Calculated properties

C₁₀H₁₀N₄NiS₄ (space group C2/c, monoclinic) / HSE06 / theoretical bandgap: 1.76 eV
Na₃HgF₇ (space group Cm, monoclinic) / HSE06 / theoretical bandgap: 0.87 eV
BaPaPN₄ (space group P2₁/m, monoclinic) / r2SCAN / theoretical bandgap: 2.07 eV
Cs2CuMnS4 (space group Fddd) / HSE06 / theoretical bandgap: 0.83 eV
UPu2F8 (space group C2/m) / r2SCAN+U / theoretical bandgap: 0.00 eV
K3BiPu2S6 (space group C2/m) / HSE06 / theoretical bandgap: 2.88 eV
RbTlS₅ (space group Cm, monoclinic) / HSE06 / theoretical bandgap: 2.22 eV
TaTe₂ (space group P6₃/mmc, hexagonal) / r2SCAN+rVV10 / theoretical bandgap: 0.00 eV [measured: TaTe2 (C2/m): band gap = 0 eV (metallic, no gap)]
La₄NiCo₃O₁₂ (space group P1̄, triclinic) / r2SCAN+U / theoretical bandgap: 0.90 eV
Ag₂CdSiTe₃S (space group Cm, monoclinic) / HSE06 / theoretical bandgap: 1.19 eV
TlYIn₂Br₆ (space group R3, rhombohedral) / HSE06 / theoretical bandgap: 3.57 eV
LiInAs₂O₇ (space group C2, monoclinic) / HSE06 / theoretical bandgap: 4.77 eV
K₂Zn₃O₄ (space group C2/c, monoclinic) / HSE06 / theoretical bandgap: 3.12 eV
BiScMoO6 (space group P-31c) / HSE06 / theoretical bandgap: 1.68 eV
NaH5P2O6 (space group Cc) / HSE06 / theoretical bandgap: 8.10 eV
Ca₂MgPoO₆ (space group P2₁/c, monoclinic) / r2SCAN / theoretical bandgap: 2.28 eV
NiCo2Nb4Se12 (space group C2/m) / HSE06 / theoretical bandgap: 0.00 eV
Cs₄Tc₆Se₁₃ (space group C2/c, monoclinic) / HSE06 / theoretical bandgap: 1.58 eV
CoRh₃Zn₂ (space group P4/mmm, tetragonal) / HSE06 / theoretical bandgap: 0.00 eV
Hg₂PaBr₄ (space group C2/m, monoclinic) / HSE06 / theoretical bandgap: 1.38 eV
HfZr3Sn2C2 (space group P3m1) / HSE06 / theoretical bandgap: 0.00 eV
HfAuAl (space group F4̄3m, cubic) / r2SCAN / theoretical bandgap: 0.82 eV
LiSbS (space group P2₁/m, monoclinic) / HSE06 / theoretical bandgap: 0.00 eV
Tl9GdTe6 (space group I4/m) / HSE06 / theoretical bandgap: 0.72 eV
Y3GeO7 (space group C2221) / HSE06 / theoretical bandgap: 1.64 eV
K₆InS₄ (space group P6₃mc, hexagonal) / r2SCAN+rVV10 / theoretical bandgap: 0.00 eV
YSbO₂S (space group P2₁/m, monoclinic) / HSE06 / theoretical bandgap: 2.82 eV
V₉Sb₇O₃₂ (space group P1̄, triclinic) / HSE06 / theoretical bandgap: 1.41 eV
Ag₅SbSe₄ (space group Immm, orthorhombic) / HSE06 / theoretical bandgap: 0.14 eV
Yb₅Si₃C (space group P6₃/mcm, hexagonal) / r2SCAN / theoretical bandgap: 0.00 eV
Cs₂SrSn₂Se₄ (space group C2/m, monoclinic) / HSE06 / theoretical bandgap: 1.23 eV
CaNiPuS3 (space group Cmcm) / HSE06 / theoretical bandgap: 1.15 eV